crystal	space group	system	theory	remark	result	measured
TiRu₂Si(110) surface	Fm3̄m	10.5 Å thick layer	optB88-vdW	-	calculated bandgap 0.00 eV	bulk TiRu2Si (Fm-3m): band gap 0.24 eV (polycrystal)
Rb₂SnAs₂	Ibam	P substitutional on As, 1/12 substitution	DD-RSH-CAM	-	calculated largest spacing between adjacent energy levels near the Fermi level 1.878 eV; calculated energy of the lowest unoccupied state relative to the highest occupied state 1.878 eV	-
Ta₃Mo	P4/nmm	neutral vacancy on the Ta sublattice (next to 4 Mo and 10 Ta), in the tantalum-rich limit, using a cell of 32 atoms	mBEEF	doubtful: it includes the strain energy of another functional's geometry	ΔE_f 4.24 eV	-
LaY₄Al₂	-	film, in (112̄0) orientation,, ~8 Å thick, indexed on the ordered crystal's axes, outermost Al replaced by In	HSE	-	density of states within about 0.2 eV of the Fermi energy 0.857 states/eV per atom	-
Zr₂TaSe₅Te	P1	-	TM	-	density of states within about 0.4 eV of the Fermi energy 0.369 states/eV per atom	-
Co₂Pd₃Ni₃	Cm	Ag substitutional on Pd (next to 2 Co, 5 Ni and 5 Pd), 1/9 substitution	GGA-PBEsol	-	density of states within about 0.4 eV of the Fermi energy 1.224 states/eV per atom; spin polarization ratio near the Fermi energy -64.39 %; net μ_spin per cell 19.11 Bohr magnetons; largest local magnetic moment (spin contribution) 1.869 Bohr magnetons	-
YAu₄(100) surface	C2/m	10.0 Å thick layer	HISS	doubtful: it includes the strain energy of another functional's geometry	E_surf 1.39 J/m2	-
MnAu2Ag	I-4m2	(100) surface, 4.0 Å film	r²SCAN	doubtful	density of states within about 0.2 eV of the Fermi energy 0.409 states/eV per atom; spin polarization ratio near the Fermi energy -5.24 %	-
Pb₅CdS₆	C2/m	-	r²SCAN	-	m_h* (harmonic average over directions) 0.486 m_e	-
SrAg₅Al₇	Imm2	Pd substitutional on Ag (12-fold site), 20% Pd-doped	r²SCAN	-	density of states within about 0.4 eV of the Fermi energy 0.278 states/eV per atom	-
Sc2GaAl3N6	P3m1	-	HSE	-	calculated largest spacing between adjacent energy levels near the Fermi level 2.252 eV; calculated energy of the lowest unoccupied state relative to the highest occupied state 2.252 eV	-
H3GaNF3	Aem2	-	GGA-PBEsol	-	volume per atom 9.0 A^3/atom	volume 9.14 Å³/atom (diffraction)
Ca2HgI4	R-3m	-	rVV10	-	min. optical phonon freq. at Γ (imag. as negative) 18.90 cm-1	-
Co₄Ni(010) surface	Immm	7.0 Å thick layer	EAM (force field)	-	E_surf 2.94 J/m2	-
La₄InTe₃	I4/mmm	Zn substitutional on In, 1/4 substitution	r2SCAN+SOC	-	density of states within about 0.4 eV of the Fermi energy 0.506 states/eV per atom	-
SnSi₂Ge₃	P2₁	neutral Sn on the Ge site (next to 1 Si and 3 Sn), 24-atom host supercell	r²SCAN	-	mean radial shift ⟨Δr⟩ of the defect's first neighbours (negative if inward) 0.122 Å; max. displacement of host atoms 0.164 Å	-
Sr6GeN2	C2/m	(010) surface, 5.3 Å film	optB88-vdW	doubtful: it includes the strain energy of another functional's geometry	E_surf 0.44 J/m2	-
In₄GaB₂As₇	Imm2	neutral vacancy on the In sublattice (site 1 of 2), 28-atom host supercell	SOGGA	-	calculated energy of the lowest unoccupied state relative to the highest occupied state 0.000 eV	-
Ag2Zn2TeO6	C2/m	-	GGA-PBEsol	without LO-TO splitting	maximum zone-center phonon frequency (no LO-TO splitting) 642 cm-1	-
BaSc₂HfO₆	Pmc2₁	neutral vacancy on the Sc sublattice, 40-atom host supercell	GGA-PBEsol	-	net μ_spin per cell 2.989 Bohr magnetons; largest local magnetic moment (spin contribution) 0.639 Bohr magnetons	-
VFeGa	I4mm	-	r²SCAN	-	density of states within about 0.2 eV of the Fermi energy 0.500 states/eV per atom; average Fermi velocity 2.215 10⁵ m/s	-
HfCl₂Br₂	P2/c	Te substitutional on Br, 1/12 substitution	r2SCAN+D3(BJ)	-	lattice constant a 6.342 Å; lattice parameter b 8.098 Å; length of lattice vector c 6.195 Å; d_avg (doped site to nearest atom) 2.712 Å; change in cell volume per atom 1.690 %	-
BaPbRhGe₂	Fmm2	-	GGA-PBEsol	-	density of states within about 0.4 eV of the Fermi energy 0.425 states/eV per atom; modulus of rigidity (Hill average) 35.81 GPa; polycrystalline Young's modulus (Hill) 93.28 GPa; Poisson's ratio (Hill) 0.302; longitudinal wave velocity of the polycrystalline aggregate 3.853 km s⁻¹; polycrystalline transverse sound velocity 2.051 km s⁻¹	-
LaInO₃	Imma	-	HSE	-	lattice constant a 5.814 Å; lattice parameter b 8.379 Å; length of lattice vector c 5.788 Å; crystal density 7.107 g/cm3; average distance from each atom to its closest neighbor 2.189 Å; average nearest-neighbor distance around In (CN = 6) 2.161 Å	-
LiRuF₆	P312	neutral F interstitial, 24-atom host supercell	GGA-PBEsol	-	net μ_spin per cell 8 Bohr magnetons; largest local magnetic moment (spin contribution) 2.053 Bohr magnetons	-
Sc₃Cu₂Al	P4/mmm	neutral vacancy on the Sc sublattice (8-fold site), 24-atom host supercell	r2SCAN-L	-	density of states within about 0.4 eV of the Fermi energy 0.700 states/eV per atom	-
Sc₂Zn₃Si	Fmmm	-	vdW-DF3-opt2	-	density of states within about 0.4 eV of the Fermi energy 0.554 states/eV per atom	-
Ti₂MnTe₆	P3̄m1	neutral Mn on the Ti site, 36-atom simulation cell, with respect to the elemental phases	PET-OMat-S (machine-learned potential)	doubtful: it includes the strain energy of another functional's geometry	ΔE_f 1.69 eV	-
α-WB(100) surface	-	6.2 Å thick layer	PET-MAD-S 1.6 (machine-learned potential)	-	E_surf 3.72 J/m2	-
W2Al	P-3m1	(11-20) surface, 6.6 Å film	HSE	-	density of states within about 0.2 eV of the Fermi energy 0.329 states/eV per atom	-
CrNi₇	Fm3̄m	-	r²SCAN	-	lattice constant a 7.015 Å	-
NbNiAl₂	I4̄m2	-	MS1	doubtful: it includes the strain energy of another functional's geometry	formation energy per atom -0.27 eV per atom	-